{"formula": "SrCaZnN2", "sg": "I4mm", "xc": "SevenNet-0 (machine-learned potential)", "isotropic shear modulus μ (Hill approximation) [GPa]": 30.65, "aggregate Young's modulus Y (VRH) [GPa]": 79.08, "elastic stiffness c11 [GPa]": 100.5, "elastic stiffness c12 [GPa]": 31.88, "elastic stiffness c13 [GPa]": 37.39, "elastic stiffness c33 [GPa]": 167.9}
{"formula": "FePtPdNi intermetallic", "sg": "R3m, No. 160", "xc": "PET-OMat-S (machine-learned potential)", "isotropic shear modulus μ (Hill approximation) [GPa]": 76.33, "aggregate Young's modulus Y (VRH) [GPa]": 197.8, "elastic stiffness c11 [GPa]": 276.1, "elastic stiffness c12 [GPa]": 112.2, "elastic stiffness c13 [GPa]": 91.86, "elastic stiffness c33 [GPa]": 310.7}
{"formula": "In₄P₃As", "sg": "P3m1, No. 156", "xc": "PET-MAD-S 1.6 (machine-learned potential)", "isotropic shear modulus μ (Hill approximation) [GPa]": 28.72, "aggregate Young's modulus Y (VRH) [GPa]": 74.77, "elastic stiffness c11 [GPa]": 103.7, "elastic stiffness c12 [GPa]": 47.79, "elastic stiffness c13 [GPa]": 34.71, "elastic stiffness c33 [GPa]": 124.6}
{"formula": "RuNi₃Pt₂ intermetallic", "sg": "Amm2, No. 38", "xc": "SevenNet-0 (machine-learned potential)", "isotropic shear modulus μ (Hill approximation) [GPa]": 55.04, "aggregate Young's modulus Y (VRH) [GPa]": 153.4, "highest zone-center phonon frequency of the computed cell [1/cm]": 230.2, "energy of mixing ΔE_mix (reference states: RuNi₅ and RuPt₅, both in space group Amm2) [meV per atom]": -3.760, "polycrystalline Poisson's ratio ν (Hill average)": 0.394, "longitudinal wave speed c_L in a polycrystal [km/s]": 4.743}
{"formula": "barium oxide BaO", "sg": "F4̄3m, No. 216", "xc": "PBEsol", "isotropic shear modulus μ (Hill approximation) [GPa]": 9.95, "aggregate Young's modulus Y (VRH) [GPa]": 28.14, "elastic stiffness c11 [GPa]": 60.81, "elastic stiffness c12 [GPa]": 51.83, "elastic stiffness c44 [GPa]": 16.82, "polycrystalline Poisson's ratio ν (Hill average)": 0.414, "experimental value": "BaO (Fm-3m): shear modulus = 36 GPa (298 K); BaO (rock salt, Fm-3m): Poisson's ratio = 0.256 (single crystal, 298 K, Hill average from single-crystal constants, ultrasonic pulse)"}
{"formula": "MgCu₂SiS₂Te₂", "sg": "Fmm2, No. 42", "xc": "HSE06", "isotropic shear modulus μ (Hill approximation) [GPa]": 25.35, "aggregate Young's modulus Y (VRH) [GPa]": 66.22, "polycrystalline Poisson's ratio ν (Hill average)": 0.306, "longitudinal wave speed c_L in a polycrystal [km/s]": 4.488, "isotropic aggregate V_S [km/s]": 2.372, "θ_D^el [K]": 277.7}
{"formula": "NbIr₂Rh intermetallic", "sg": "P4/mmm, No. 123", "xc": "MACE-MPA-0 (machine-learned potential)", "isotropic shear modulus μ (Hill approximation) [GPa]": 175.5, "aggregate Young's modulus Y (VRH) [GPa]": 447.9, "elastic stiffness c11 [GPa]": 542.1, "elastic stiffness c12 [GPa]": 238.7, "elastic stiffness c13 [GPa]": 234.9, "elastic stiffness c33 [GPa]": 500.2}
{"formula": "Sb₂Te₃", "sg": "Fdd2, No. 43", "xc": "PBEsol", "isotropic shear modulus μ (Hill approximation) [GPa]": 13.00, "aggregate Young's modulus Y (VRH) [GPa]": 32.94, "polycrystalline Poisson's ratio ν (Hill average)": 0.267, "longitudinal wave speed c_L in a polycrystal [km/s]": 2.510, "isotropic aggregate V_S [km/s]": 1.415, "θ_D^el [K]": 147.5, "experimental value": "Sb2Te3 (R-3m): shear modulus = 18 GPa (polycrystal, 300 K, resonant ultrasound), Young's modulus = 45 GPa (polycrystal, 300 K, resonant ultrasound), longitudinal speed of sound = 2900 m/s, or 2.9 km/s (bulk reference value), transverse speed of sound = 1.75 km/s (polycrystal, 300 K, resonant ultrasound); Sb2Te3 (trigonal, R-3m): Debye temperature = 160 K (80 K)"}
{"formula": "niobium molybdenum cobalt silicide NbMoCo₂Si₂", "sg": "Pmn2₁, No. 31", "xc": "PET-OMat-S (machine-learned potential)", "isotropic shear modulus μ (Hill approximation) [GPa]": 120.4, "aggregate Young's modulus Y (VRH) [GPa]": 305.9, "highest zone-center phonon frequency of the computed cell [1/cm]": 431.1, "energy of mixing ΔE_mix (reference states: NbCoSi and MoCoSi, both in space group Pnma) [meV per atom]": -5.808, "polycrystalline Poisson's ratio ν (Hill average)": 0.271, "longitudinal wave speed c_L in a polycrystal [km/s]": 7.050}
{"formula": "magnesium zinc hafnium oxide MgZnHfO₄", "sg": "Cm, No. 8", "xc": "MACE-MPA-0 (machine-learned potential)", "isotropic shear modulus μ (Hill approximation) [GPa]": 53.48, "aggregate Young's modulus Y (VRH) [GPa]": 142.8, "highest zone-center phonon frequency of the computed cell [1/cm]": 693.7, "energy of mixing ΔE_mix (reference states: Zn₂HfO₄ and Mg₂HfO₄, both in space group C2/m) [meV per atom]": 1.594, "polycrystalline Poisson's ratio ν (Hill average)": 0.335, "longitudinal wave speed c_L in a polycrystal [km/s]": 6.011}
{"formula": "Y2Ag2TeS3", "sg": "Cm", "xc": "PET-OMat-S (machine-learned potential)", "isotropic shear modulus μ (Hill approximation) [GPa]": 25.30, "aggregate Young's modulus Y (VRH) [GPa]": 66.12, "highest zone-center phonon frequency of the computed cell [1/cm]": 282.8, "energy of mixing ΔE_mix (reference states: YAgS₂ and YAgTe₂, both in space group P4̄21m) [meV per atom]": 26.29, "polycrystalline Poisson's ratio ν (Hill average)": 0.306, "longitudinal wave speed c_L in a polycrystal [km/s]": 4.108}
{"formula": "MnFeCo₃Pd₃ intermetallic", "sg": "C2/m, No. 12", "xc": "MACE-MPA-0 (machine-learned potential)", "isotropic shear modulus μ (Hill approximation) [GPa]": 75.65, "aggregate Young's modulus Y (VRH) [GPa]": 196.3, "highest zone-center phonon frequency of the computed cell [1/cm]": 243.3, "polycrystalline Poisson's ratio ν (Hill average)": 0.298, "longitudinal wave speed c_L in a polycrystal [km/s]": 5.273, "isotropic aggregate V_S [km/s]": 2.830}
{"formula": "Ba4Sr2AlGaO2", "sg": "I4/mmm", "xc": "SevenNet-l3i5 (machine-learned potential)", "isotropic shear modulus μ (Hill approximation) [GPa]": 15.61, "aggregate Young's modulus Y (VRH) [GPa]": 39.80, "highest zone-center phonon frequency of the computed cell [1/cm]": 242.1, "polycrystalline Poisson's ratio ν (Hill average)": 0.275, "longitudinal wave speed c_L in a polycrystal [km/s]": 3.360, "isotropic aggregate V_S [km/s]": 1.873}
{"formula": "Hf₂Zr₃TiFeSe₂", "sg": "Cm, No. 8", "xc": "PET-OMat-S (machine-learned potential)", "isotropic shear modulus μ (Hill approximation) [GPa]": 57.82, "aggregate Young's modulus Y (VRH) [GPa]": 148.8, "highest zone-center phonon frequency of the computed cell [1/cm]": 261.3, "energy of mixing ΔE_mix (reference states: Hf₃Zr₃FeSe₂ and Zr₃Ti₃FeSe₂, both in space group P31m) [meV per atom]": 16.55, "polycrystalline Poisson's ratio ν (Hill average)": 0.287, "longitudinal wave speed c_L in a polycrystal [km/s]": 4.692}
{"formula": "Ni6Fe4CoPt", "sg": "P1", "xc": "MACE-MPA-0 (machine-learned potential)", "isotropic shear modulus μ (Hill approximation) [GPa]": 78.48, "aggregate Young's modulus Y (VRH) [GPa]": 206.8, "highest zone-center phonon frequency of the computed cell [1/cm]": 242.6, "energy of mixing ΔE_mix (reference states: Ni₃Fe₂Co and Ni₃Fe₂Pt, both in space group Cm) [meV per atom]": 4.684, "polycrystalline Poisson's ratio ν (Hill average)": 0.317, "longitudinal wave speed c_L in a polycrystal [km/s]": 5.488}
{"formula": "Ti₇Co₆ intermetallic", "sg": "R3̄m, No. 166", "xc": "EAM (force field)", "remark": "doubtful: it relaxed to a cell whose proportions differ from the given one's by over 8%", "isotropic shear modulus μ (Hill approximation) [GPa]": 44.12, "aggregate Young's modulus Y (VRH) [GPa]": 119.7, "elastic stiffness c11 [GPa]": 220.4, "elastic stiffness c12 [GPa]": 106.7, "elastic stiffness c13 [GPa]": 91.00, "elastic stiffness c33 [GPa]": 236.8}
{"formula": "TaMnCoAl", "sg": "F-43m", "xc": "MACE-MPA-0 (machine-learned potential)", "isotropic shear modulus μ (Hill approximation) [GPa]": 100.1, "aggregate Young's modulus Y (VRH) [GPa]": 260.1, "elastic stiffness c11 [GPa]": 316.5, "elastic stiffness c12 [GPa]": 166.2, "elastic stiffness c44 [GPa]": 121.3, "polycrystalline Poisson's ratio ν (Hill average)": 0.299}
{"formula": "WMo4Ge10", "sg": "Fmmm", "xc": "SevenNet-l3i5 (machine-learned potential)", "isotropic shear modulus μ (Hill approximation) [GPa]": 70.31, "aggregate Young's modulus Y (VRH) [GPa]": 185.3, "polycrystalline Poisson's ratio ν (Hill average)": 0.318, "longitudinal wave speed c_L in a polycrystal [km/s]": 5.322, "isotropic aggregate V_S [km/s]": 2.751, "θ_D^el [K]": 368.4}
{"formula": "zirconium titanium niobium antimonide ZrTiNbSb", "sg": "I4/mmm, No. 139", "xc": "PET-OMat-S (machine-learned potential)", "isotropic shear modulus μ (Hill approximation) [GPa]": 45.89, "aggregate Young's modulus Y (VRH) [GPa]": 121.9, "highest zone-center phonon frequency of the computed cell [1/cm]": 219.5, "energy of mixing ΔE_mix (reference states: Ti₂NbSb and Zr₂NbSb, both in space group P4/mmm) [meV per atom]": 30.26, "polycrystalline Poisson's ratio ν (Hill average)": 0.328, "longitudinal wave speed c_L in a polycrystal [km/s]": 4.926}
{"formula": "Sr₃PbGe₂Se₈", "sg": "C2, No. 5", "xc": "PET-OMAD-S (machine-learned potential)", "isotropic shear modulus μ (Hill approximation) [GPa]": 14.84, "aggregate Young's modulus Y (VRH) [GPa]": 38.31, "highest zone-center phonon frequency of the computed cell [1/cm]": 273.6, "energy of mixing ΔE_mix (reference states: Sr₂GeSe₄ and Pb₂GeSe₄, both in space group Ama2) [meV per atom]": -0.748, "polycrystalline Poisson's ratio ν (Hill average)": 0.291, "longitudinal wave speed c_L in a polycrystal [km/s]": 3.078}
{"formula": "Co₄In₄Sn₂BiSb", "sg": "Pm, No. 6", "xc": "PET-OMat-S (machine-learned potential)", "isotropic shear modulus μ (Hill approximation) [GPa]": 32.93, "aggregate Young's modulus Y (VRH) [GPa]": 86.94, "highest zone-center phonon frequency of the computed cell [1/cm]": 188.8, "energy of mixing ΔE_mix (reference states: Co₂In₂SnSb and Co₂In₂SnBi, both in space group R3m) [meV per atom]": 0.254, "polycrystalline Poisson's ratio ν (Hill average)": 0.320, "longitudinal wave speed c_L in a polycrystal [km/s]": 3.810}
{"formula": "cadmium zinc telluride Cd₃Zn₂Te₅", "sg": "Cm, No. 8", "xc": "HSE06", "isotropic shear modulus μ (Hill approximation) [GPa]": 17.87, "aggregate Young's modulus Y (VRH) [GPa]": 47.00, "polycrystalline Poisson's ratio ν (Hill average)": 0.315, "longitudinal wave speed c_L in a polycrystal [km/s]": 3.430, "isotropic aggregate V_S [km/s]": 1.783, "θ_D^el [K]": 185.8}
{"formula": "gold mercury sulfide AuHgS", "sg": "C2/m, No. 12", "xc": "r2SCAN", "isotropic shear modulus μ (Hill approximation) [GPa]": 5.21, "aggregate Young's modulus Y (VRH) [GPa]": 14.83, "polycrystalline Poisson's ratio ν (Hill average)": 0.423, "longitudinal wave speed c_L in a polycrystal [km/s]": 2.026, "isotropic aggregate V_S [km/s]": 0.740, "θ_D^el [K]": 85.56}
{"formula": "BiSbO₃", "sg": "P2₁, No. 4", "xc": "SevenNet-0 (machine-learned potential)", "isotropic shear modulus μ (Hill approximation) [GPa]": 14.91, "aggregate Young's modulus Y (VRH) [GPa]": 36.97, "highest zone-center phonon frequency of the computed cell [1/cm]": 553.7, "polycrystalline Poisson's ratio ν (Hill average)": 0.240, "longitudinal wave speed c_L in a polycrystal [km/s]": 2.438, "isotropic aggregate V_S [km/s]": 1.426}